Simulation summary

PBE+D2 run on wurtzite AlN, uniaxially strained by +1% along [0001] (remark: without LO-TO splitting) finished: top zone-centre optical mode = 712 1/cm; vs experiment: AlN (F-43m): highest zone-centre phonon = 646 cm⁻¹ (film, infrared spectroscopic ellipsometry)